Calculated properties

* K$_2$MoO$_4$ (#12): HSE06@PBE calculated band gap 6.14 eV
* CdMnS$_2$ (#160): HSE06 hybrid DFT (remark: not the ground state) calculated band gap 1.91 eV; vs observed: Mn0.5Cd0.5S (alloy): optical gap = 2.24 eV (powder, direct-gap plot, (αhν)^2, diffuse reflectance Tauc plot)
* 2H-NbS$_2$: DFT-LDA calculated band gap 0.00 eV; vs observed: band gap = 0 eV (a metal, no gap)
* ordered Al$_{0.5}$Ga$_{0.5}$N (#166): HSE03 calculated band gap 3.22 eV
* LuScPt2Bi2 (R3m): r2SCAN meta-GGA calculated band gap 0.00 eV
* InGa$_2$Al$_3$As$_4$P$_2$ (#1): HSE06@PBE calculated band gap 1.94 eV
* Bi$_2$Te$_3$ (#166): PBEsol+D3(BJ) calculated band gap 0.19 eV; vs observed: band gap = 0.14 eV (rhombohedral)
* SnSSe (P3m1), sheet, 3 layers: PBE0@PBE calculated band gap 2.06 eV; vs observed: SnSSe (alloy, P-3m1): band gap = 1.59 eV (nanostructure, diffuse reflectance)
* TaNbWSe$_4$S$_2$ (#8), 2D sheet, thickness 1 layer: DFT-LDA calculated band gap 0.22 eV
* CoRh (#123), (1 1 0) facet, thickness t = 3.8 Å: DFT (PBE) (remark: doubtful) calculated band gap 0.00 eV
* SnGe$_4$Se$_2$Te$_3$ (#8), (0 1 0) facet, thickness t = 8.2 Å: HSE06@PBE calculated band gap 0.99 eV
* GaAl$_4$AsP$_4$ (#82): r2SCAN meta-GGA calculated band gap 1.89 eV
* InGaS$_3$ (#8), (0 1 0) facet, thickness t = 5.8 Å: DFT (PBE) calculated band gap 1.90 eV; vs observed: bulk InGaS3 (P61): band gap = 2.73 eV (imaging spectroscopic ellipsometry)
* double perovskite Ba$_2$ScTaO$_6$ (#225): PW91 calculated band gap 3.17 eV; vs observed: band gap = 4.66 eV (powder, diffuse reflectance)
* NbAs2 (C2/m), (100) surface, 12.3 Å film: rSCAN calculated band gap 0.00 eV; vs observed: bulk NbAs2 (C2/m): band gap = 0 eV (a metal, no gap)
* Sn$_2$PbCdSeTe$_3$ (#47): optB88-vdW calculated band gap 0.00 eV
* TiCrI$_6$ (#146), 2D sheet, 2-layer: PBE+D3(BJ) calculated band gap 0.00 eV
* 1T-SnSe$_2$: HSE03 calculated band gap 0.79 eV; vs observed: band gap = 1.0 eV
* K$_3$AgCr$_2$O$_8$ (#164): HSEsol calculated band gap 3.58 eV
* BaZnOS (#63), (1 0 0) facet, thickness t = 9.8 Å: optB88-vdW calculated band gap 2.26 eV; vs observed: bulk BaZnOS (Cmcm): optical gap = 3.9 eV (give or take 0.3, at an unstated temperature, by diffuse-reflectance spectroscopy)
* PbF$_4$ (#139), 2D sheet, 3-layer: PBE0@PBE (remark: doubtful: the k-points may have missed a band edge, or a crossing of bands) calculated band gap 5.02 eV
* In6Al, (100) film, about 12 Å thick: r2SCAN meta-GGA calculated band gap 0.00 eV
* HfSnMoS$_6$, 2D sheet: HSE06@PBE calculated band gap 0.46 eV
* ordered Cd$_{0.5}$Zn$_{0.5}$S (#156): HSE06@PBE calculated band gap 2.35 eV